Computed values

SiGe in R-3m, -0.5% biaxial strain in the (0001) plane by PBE0@PBE => theoretical VBM–CBM gap 1.53 eV [experiment: Si0.5Ge0.5 (alloy, amorphous): optical gap = 1.43 eV (film, hydrogenated a-Si,Ge:H, about 50 at.% Ge, magnetron sputtered, Tauc plot)]
ordered WSe1.5S0.5, free-standing 2D crystal by HSE06@PBE => theoretical VBM–CBM gap 2.08 eV
Mn4N in Pm-3m, biaxially strained by -1.2% in the (111) plane by DFT-PBE (remark: doubtful) => theoretical VBM–CBM gap 0.00 eV
open-framework Si (Si24), -3.6% uniaxial deformation along [010] by HSE06@PBE => theoretical VBM–CBM gap 0.81 eV [experiment: unstrained Si (orthorhombic o-Si24 (CAS zeolite type), Cmcm): band gap = 1.3 eV (quasidirect, approximate)]
ScZnGaO4 in R3m by DFT-PBEsol => theoretical VBM–CBM gap 2.35 eV
chalcopyrite CdSnAs2 in I-42d by DFT-HSE06 => theoretical VBM–CBM gap 0.23 eV [experiment: band gap = 0.26 eV (chalcopyrite, 0 K)]
B2AsSb in P-4m2 by DFT-HSE06 => theoretical VBM–CBM gap 1.51 eV
NbPt3S6Se2 in P2/m, at 8 GPa by LDA (VWN) => theoretical VBM–CBM gap 0.00 eV
Hf4Zr3N7 in R-3m by DFT-r2SCAN => theoretical VBM–CBM gap 0.00 eV
Cu2InGaO4 in P-3m1, +2.4% uniaxial deformation along [1-100] by DFT-HSE06 => theoretical VBM–CBM gap 1.84 eV
Hf2TiTaSi4 in Pmm2 by DFT-PBEsol => theoretical VBM–CBM gap 0.00 eV
AgInCl2 in R-3m by DFT-PBE => theoretical VBM–CBM gap 1.56 eV
3C-SiC in F-43m, -2.4% uniaxial strain along [001] by GW (G0W0 from PBE) => theoretical VBM–CBM gap 1.82 eV [experiment: unstrained SiC (cubic, F-43m): band gap = 2.39 eV (300 K)]
SnSi3C2Ge2 in Pmm2, biaxially strained by +2.4% in the (001) plane by DFT-PBEsol => theoretical VBM–CBM gap 0.00 eV
In2S3 in R-3m, +0.75% biaxial strain in the (0001) plane by r2SCAN+rVV10 => theoretical VBM–CBM gap 0.90 eV [experiment: unstrained In2S3 (β, I41/amd): band gap = 2.1 eV (indirect)]
Zn5SSe3Te in Imm2, biaxially strained by +0.8% in the (001) plane by RPBE => theoretical VBM–CBM gap 0.98 eV
Ru3Al in Fm-3m, at p = 12 GPa by DFT (LDA) => theoretical VBM–CBM gap 0.00 eV
SrAl2TiO6 in R32, at p = 7.5 GPa by PW91 => theoretical VBM–CBM gap 1.91 eV
Li3Zn2 in R-3m by DFT-PBEsol => theoretical VBM–CBM gap 0.00 eV
Fe2MnNi9 in Cmmm by DFT (LDA) => theoretical VBM–CBM gap 0.00 eV
NaLiNb2O6 in R3, +3% shear strain between [0001] and [11-20] by HSE06@PBE => theoretical VBM–CBM gap 5.96 eV
CdZn2O3 in Cm, +2% uniaxial deformation along [010] by HSE06@PBE => theoretical VBM–CBM gap 1.75 eV
Gd2TiN3 in Immm, biaxially strained by +1% in the (100) plane by DFT-PBEsol => theoretical VBM–CBM gap 0.00 eV
CdSnSbCl in Amm2 by TPSS => theoretical VBM–CBM gap 0.00 eV
NiB in Cmcm by rSCAN => theoretical VBM–CBM gap 0.00 eV [experiment: band gap = 0 eV (metallic, no gap)]
ordered GaP0.25As0.75 in R3m, biaxially strained by -0.5% in the (0001) plane by DFT-PBE => theoretical VBM–CBM gap 0.45 eV [experiment: GaP0.25As0.75 (alloy, F-43m): band gap = 1.72 eV (film, photoluminescence)]
In3Cu5O4 in P2 by DFT-HSE06 => theoretical VBM–CBM gap 0.00 eV
ordered Sn0.2Si0.8C in I-4m2, applied [100]–[001] shear of +3.6% by DFT-HSE06 => theoretical VBM–CBM gap 1.87 eV
AlInO3 in R3c by DFT-HSE06 => theoretical VBM–CBM gap 4.09 eV
ScSbSe2Te in R3m, +2.25% uniaxial strain along [1-100] by DFT (LDA) => theoretical VBM–CBM gap 0.48 eV
Li2BiNbO6 in R3, on the lattice of Li2TaNbO6 by HSE06@PBE => theoretical VBM–CBM gap 3.00 eV
YBiAl2O6 in R32 by DFT-PBE => theoretical VBM–CBM gap 2.64 eV